Simulation summary

We ran PBE on a (111) film of Ag3In (about 10 Å thick, with Bi for the outermost In) (remark: doubtful) and found that its WF is 4.19 eV.
When a (001) slab of lautite (CuAsS) (8.0 Å film) is calculated with PBE+D4, the WF is 4.83 eV.
We ran LDA on a sheet of bismuth tellurochloride (BiTeCl) in P6_3mc (4 layers) (remark: doubtful) and found that its WF is 7.09 eV. As measured, BiTeCl (P63mc) has a work function of 4.5 eV ((001) face, 300 K, secondary photoelectron cutoff).
When a (110) slab of L10 NiFe (7.0 Å film) is calculated with r2SCAN, the WF is 4.59 eV.
When a (110) film of Li3Mg2 (about 9 Å thick, with Sc for the outermost Li) is calculated with PBEsol, the WF is 3.33 eV.
When the (11-20) surface of ZrTi2NbN4 in R3m (7.7 Å film) is calculated with PBEsol, the WF is 3.19 eV.
We ran r2SCAN on the (010) surface of Ti2CN in Pmmn (4.2 Å film) and found that its WF is 2.99 eV.
When a sheet of B2CTe is calculated with PBE (remark: doubtful), the WF is 2.91 eV.
When a (101) slab of cupric oxide (CuO) in P4_2/mmc (10.3 Å film) is calculated with PBE, the WF is 5.46 eV. As measured, CuO (C2/c) has a work function of 5.34 eV (photoelectric threshold of semiconductor, surface possibly not fully clean).
When a (110) slab of IrPtGeSi in Pmc2_1 (9.3 Å film) is calculated with PBEsol, the WF is 4.71 eV.
When a (100) slab of SbSe3 in P4/mmm (8.7 Å film) is calculated with PBEsol, the WF is 4.54 eV.
When the (110) surface of rock-salt ZnO in Fm-3m (10.7 Å film) is calculated with PBE, the WF is 5.12 eV. As measured, ZnO (P63mc) has a work function of 4.6 eV (catalyst support, n-type).
We ran LDA on a (001) slab of C49 titanium disilicide in Cmcm (7.1 Å film) and found that its WF is 4.67 eV. Measurements on TiSi2 (Fddd) find a work function of 4.1 eV.
We ran PBEsol on a (001) slab of alpha-iron (9.8 Å film) and found that its WF is 4.03 eV. As measured, it has a work function of 4.4 eV ((001) face, approximate value).
When a (100) slab of Pt2Pd3 in C2/m (4.0 Å film) is calculated with WC, the WF is 5.18 eV.
We ran PBE on iodine substituting for sulfur (I_S) in a sheet of HfSSe (14.3% I) (remark: doubtful) and found that its WF is 4.72 eV.